{"formula": "YCu3Ga2", "sg": "Cmmm", "xc": "linear response in PBEsol", "electron-phonon coupling λ": 0.36}
{"formula": "BaAsH", "sg": "Cmcm, #63", "xc": "linear response in PBEsol", "electron-phonon coupling λ": 0.73}
{"formula": "LiNb2Se4", "sg": "P-3m1, #164", "xc": "linear response in PBEsol", "electron-phonon coupling λ": 0.58}
{"formula": "TiSiS", "sg": "P4/nmm, #129", "xc": "linear response in PBEsol", "electron-phonon coupling λ": 0.14}
{"formula": "Li2AgPb", "sg": "F-43m, #216", "xc": "linear response in PBEsol", "electron-phonon coupling λ": 0.45}
{"formula": "ThIrAl", "sg": "P-62m, #189", "xc": "linear response in r²SCAN", "electron-phonon coupling λ": 0.41}
{"formula": "1T-PtTe2", "xc": "linear response in PBEsol", "electron-phonon coupling λ": 0.33}
{"formula": "BaYTe2", "sg": "P63/mmc, #194", "xc": "linear response in PBEsol", "electron-phonon coupling λ": 0.29}
{"formula": "Na2PdSb", "sg": "F-43m", "xc": "linear response in PBEsol", "electron-phonon coupling λ": 0.69}
{"formula": "Zr6CuBi2", "sg": "P-62m", "xc": "linear response in PBEsol", "electron-phonon coupling λ": 0.37}
{"formula": "Hf2ZnH2", "sg": "I4/mmm, #139", "xc": "linear response in PBEsol", "electron-phonon coupling λ": 0.32}
{"formula": "Li2ZnB2", "sg": "R-3m, #166", "xc": "linear response in PBEsol", "electron-phonon coupling λ": 1.25}
{"formula": "CaAlGe", "sg": "P63/mmc, #194", "xc": "linear response in PBEsol", "electron-phonon coupling λ": 0.22}
{"formula": "CoNiSi4", "sg": "P4/mmm, #123", "xc": "linear response in PBEsol", "electron-phonon coupling λ": 0.22}
{"formula": "BaTl3", "sg": "Cmcm, #63", "xc": "linear response in PBEsol", "electron-phonon coupling λ": 0.72}
{"formula": "NaCaPdH6", "sg": "F-43m, #216", "xc": "linear response in r²SCAN", "electron-phonon coupling λ": 0.54}
{"formula": "LuAu2", "sg": "I4/mmm, #139", "xc": "linear response in PBEsol", "electron-phonon coupling λ": 0.17}
{"formula": "Sr2Mg", "sg": "I4/mmm, #139", "xc": "linear response in PBEsol", "electron-phonon coupling λ": 0.20}
{"formula": "SrLuAu4", "sg": "P4/mmm, #123", "xc": "linear response in PBEsol", "electron-phonon coupling λ": 0.25}
{"formula": "SrTl", "sg": "Pm-3m, #221", "xc": "linear response in PBEsol", "electron-phonon coupling λ": 0.63}
{"formula": "CoTe2", "sg": "Pnnm", "xc": "linear response in PBEsol", "electron-phonon coupling λ": 0.39}
{"formula": "Sc3Be2Si2As", "sg": "R-3m, #166", "xc": "linear response in PBEsol", "electron-phonon coupling λ": 0.25}
{"formula": "MgAl2B6", "sg": "P6/mmm, #191", "xc": "linear response in r²SCAN", "electron-phonon coupling λ": 0.25}
{"formula": "LaPdSi3", "sg": "I4mm, #107", "observed": "electron–phonon coupling constant = 0.51 (polycrystal, by McMillan's formula, from Tc and Debye temperature)", "xc": "linear response in PBEsol", "electron-phonon coupling λ": 0.40}